Computed values

DFT-PBEsol predicts that ClHIn (space group No. 139) (under an applied pressure of 4 GPa) has a frequency of the lowest Γ-point optical mode (negative values denote imaginary frequencies) of 39.02 cm^-1.

DFT-PBEsol predicts that BiCuLi2 (space group No. 216) has a Poisson's ratio (Voigt–Reuss–Hill average) of 0.266, a longitudinal wave speed cL in a polycrystal of 3.504 km s⁻¹, an aggregate shear-wave velocity VS of 1.980 km s⁻¹ and a Debye temperature (elastic) of 256.7 K.

DFT (r2SCAN) predicts that CoNb10Rh (space group No. 12) (remark: doubtful: the cell and its end members may not have kept one structure) has a mixing energy relative to Nb5Rh and Nb5Co in the Cmmm structure of 3.261 meV per atom.

DFT (r2SCAN) gives CGe2Si4Sn (space group No. 8) (-1.5% (001) biaxial strain) (remark: doubtful) an E_strain of 4.334 meV per atom.

DFT-PBEsol gives CoFeNi2 (space group No. 123) (-2% (001) biaxial strain) (remark: without LO-TO splitting) a top zone-centre optical mode of 308 cm^-1.

MS0 gives AgAlGaNi (space group No. 99) a volume of 13.8 Å^3/atom.

hybrid DFT (HSE06) predicts that Cl6K2RbSc (space group No. 148) has a frequency of the highest optical mode at Γ in the computed cell of 278.7 cm^-1 and a mixing energy relative to K3ScCl6 and Rb3ScCl6 in the R-3 structure of 5.533 meV per atom.

MACE-MPA-0 (machine-learned potential) predicts that AlSiTi2 (space group No. 123) has an isotropic shear modulus μ (Hill approximation) of 64.62 GPa, an E_VRH of 167.8 GPa, a C11 of 174.5 GPa, a C12 of 110.7 GPa, a C13 of 119.6 GPa and a C33 of 206.2 GPa.

r2SCAN+D3(BJ)-ATM predicts that K2Ca2BiAs (space group P4mm) (-0.75% biaxial strain in the (001) plane) has a calculated minimum vertical band gap of 1.553 eV.

DFT-PBEsol predicts that InNZr3 (space group No. 221) has an isotropic shear modulus μ (Hill approximation) of 11.52 GPa, an E_VRH of 33.70 GPa, a C11 of 155.1 GPa, a C12 of 148.2 GPa, a C44 of 24.25 GPa and a Poisson's ratio (Voigt–Reuss–Hill average) of 0.463.

DFT (r2SCAN) gives Ba2CoGe (space group Cm) (remark: doubtful) a volume of 37.0 Å^3/atom.

mBEEF predicts that AlGaHgSeTe3 (space group No. 1) has an effective mass of electrons of 0.17 m0.

GW (G0W0@HSE06) gives O2Zn (space group No. 205) a calculated minimum vertical band gap of 5.735 eV.

When Cu2Se4SnZn (I-42m) is measured, the volume is 22.93 Å³/atom (diffraction). vdW-DF-C09 gives stannite-type Cu2Se4SnZn a volume of 23.7 Å^3/atom.

PET-OMat-S (machine-learned potential) gives MgZn4SeTe4 (space group R3m) a volume of 29.3 Å^3/atom.

DFT (r2SCAN) predicts that HgS (space group No. 225) (at the lattice parameters of PbS) has a N(E) within ~0.2 eV of EF of 0.597 states/eV per atom and an average Fermi velocity of 3.996 10⁵ m/s.